Computed values

Q: What does DFT-PBEsol give for orthorhombic HfZr₃Ti₂N₆ [Amm2]?
A: The near-Fermi-level density of states (DOS, window half-width ≈ 0.4 eV) is 0.363 states/eV per atom.

Task: estimate the DFT-PBEsol result for ZrTi2FeNi2 [P21/m] (-1% biaxial strain in the (001) plane).
Answer: near-Fermi-level density of states (DOS, window half-width ≈ 0.4 eV) 0.745 states/eV per atom, E_strain 2.438 meV/atom and average in-plane stress (σ_xx + σ_yy)/2 (tensile > 0) -2.536 GPa

Task: estimate the WC result for hexagonal CoNb₃S₆ [P6₃22] (+3% biaxial strain in the (0001) plane).
Answer: near-Fermi-level density of states (DOS, window half-width ≈ 0.4 eV) 0.514 states/eV per atom

Q: What does WC give for Cs2Rb2NCl [Pm] (remark: doubtful)?
A: The near-Fermi-level density of states (DOS, window half-width ≈ 0.4 eV) is 0.243 states/eV per atom.

Task: estimate the r²SCAN+rVV10 result for trigonal ReVS₄ [P-3m1].
Answer: near-Fermi-level density of states (DOS, window half-width ≈ 0.4 eV) 0.503 states/eV per atom, spin polarisation of the electronic states near the Fermi level 0.57 % and max. atomic spin moment m_s 0.835 Bohr magnetons

Task: estimate the DFT-PBE result for gamma-Fe2SiO4 [Fd-3m] (-1.5% biaxial strain in the (001) plane).
Answer: near-Fermi-level density of states (DOS, window half-width ≈ 0.4 eV) 0.421 states/eV per atom, spin polarisation of the electronic states near the Fermi level -99.73 %, max. atomic spin moment m_s 3.578 Bohr magnetons and average in-plane stress (σ_xx + σ_yy)/2 (tensile > 0) -5.006 GPa
When unstrained Fe2SiO4 (olivine, Pnma) is measured, the ordered moment is 3.9 μB (for Fe, Fe II site, neutron diffraction).

Task: estimate the PW91 result for orthorhombic PdNi₆AgIn₄ [Pmm2].
Answer: near-Fermi-level density of states (DOS, window half-width ≈ 0.4 eV) 0.750 states/eV per atom

Q: What does GFN1-xTB (tight binding) give for NbW2MoSe8 [P-6m2] (-4.5% biaxial strain in the (0001) plane, other dimensions held)?
A: The near-Fermi-level density of states (DOS, window half-width ≈ 0.4 eV) is 0.314 states/eV per atom, the E_strain is 43.20 meV/atom and the average in-plane stress (σ_xx + σ_yy)/2 (tensile > 0) is -8.812 GPa.

Q: What does DFT-PBEsol give for Ta3Nb5N8 [Pm] (at 16 GPa)?
A: The near-Fermi-level density of states (DOS, window half-width ≈ 0.4 eV) is 0.190 states/eV per atom.

Q: What does DFT-r2SCAN give for orthorhombic NbSn₂ [Fddd] (+2.4% uniaxial strain along [001])?
A: The near-Fermi-level density of states (DOS, window half-width ≈ 0.4 eV) is 0.489 states/eV per atom.

Q: What does PW91 give for cubic SnSTe [F-43m] (on the lattice of MoSTe) (remark: doubtful)?
A: The near-Fermi-level density of states (DOS, window half-width ≈ 0.4 eV) is 0.332 states/eV per atom.

Q: What does DFT (LDA) give for orthorhombic SnMo₃Se₂Te₆ [Imm2]?
A: The near-Fermi-level density of states (DOS, window half-width ≈ 0.4 eV) is 0.339 states/eV per atom.

Task: estimate the PBE+D3(BJ) result for trigonal HfWS₂Se₂ [P3m1].
Answer: near-Fermi-level density of states (DOS, window half-width ≈ 0.4 eV) 0.186 states/eV per atom

Task: estimate the WC result for orthorhombic copper cobalt tin selenide (Cu₂CoSnSe₄) [Fmm2] (+1.5% shear strain between [100] and [010]).
Answer: near-Fermi-level density of states (DOS, window half-width ≈ 0.4 eV) 0.501 states/eV per atom and max. atomic spin moment m_s 1.746 Bohr magnetons

Task: estimate the DFT-PBEsol result for tetragonal CuMnSb [I-4m2].
Answer: near-Fermi-level density of states (DOS, window half-width ≈ 0.4 eV) 0.403 states/eV per atom and max. atomic spin moment m_s 3.833 Bohr magnetons
In the lab, CuMnSb (cubic half-Heusler, F-43m) shows an ordered moment of 3.95 μB (for Mn).

Q: What does DFT-r2SCAN give for hexagonal ScTl₃C₃ [P6₃/mmc]?
A: The near-Fermi-level density of states (DOS, window half-width ≈ 0.4 eV) is 0.179 states/eV per atom.